According to r²SCAN+D4, B1 NaBr ((001)-plane biaxial strain: +4.5%) (remark: doubtful) has a lowest optical phonon at the zone centre (negative if imaginary) of 144.4 cm⁻¹.
According to PBE+D4, CuAlCl4 [P2/m, #10] (uniaxial strain ∥ [100]: -2.4%) has a computed smallest direct gap of 1.596 eV. As measured, unstrained CuAlCl4 (P-42c) has an optical gap of 4.3 eV (powder, diffuse reflectance edge).
According to DFT (LDA), SiO2 [I4_1/amd, #141] has a volume of 8.6 Å³/atom. When SiO2 (P3221) is measured, the volume is 12.56 Å³/atom (diffraction).
According to GLLB-SC, InGaAl4P6 [C222] (+0.75% uniaxial strain along [010]) has a hole mass (harmonic mean over directions) of 0.340 m_e.
At the PET-OMAD-S (machine-learned potential) level, WAl4 [Cm, #8] (uniaxial strain ∥ [001]: +0.5%) shows an energy relative to the unstrained cell of 0.247 meV/atom and a uniaxial stress, positive in tension of 0.984 GPa.
According to DFT-r2SCAN, Fe2Co3Cu3 [P4mm, #99] (remark: doubtful: it includes the strain energy of another functional's geometry) has an energy of formation of 0.07 eV/atom.
At the DFT-HSE06 level, cubic SrTiO3 [Pm-3m] (+1.6% uniaxial strain along [110], other dimensions held) shows a computed band gap of 3.20 eV. When unstrained SrTiO3 (Pm-3m) is measured, the band gap is 3.2 eV (powder, photoelectrochemical photocurrent spectrum).
According to DFT-PBEsol, ordered Al0.5Ga0.5N [P3m1, #156] has a volume of 10.9 Å³/atom.
At the PET-OMat-S (machine-learned potential) level, ordered Hf0.5Zr0.5Si1.5Ge0.5 [Cm, #8] shows an energy of formation of -0.57 eV/atom.
At the LAK level, Hf2CSi [R-3m] (at 2 GPa) shows a volume of 15.5 Å³/atom.
At the DFT-PBEsol level, ordered SnGeS1.5Se1.5 [C2/m, #12] shows a density of states within about 0.2 eV of the Fermi level of 0.372 states/eV per atom.
According to DFT-r2SCAN, Ca4SnPbO8 [P2/m, #10] ((100)-plane biaxial strain: -2%) has an energy relative to the unstrained cell of 9.466 meV/atom and a mean in-plane stress, positive in tension of -5.462 GPa.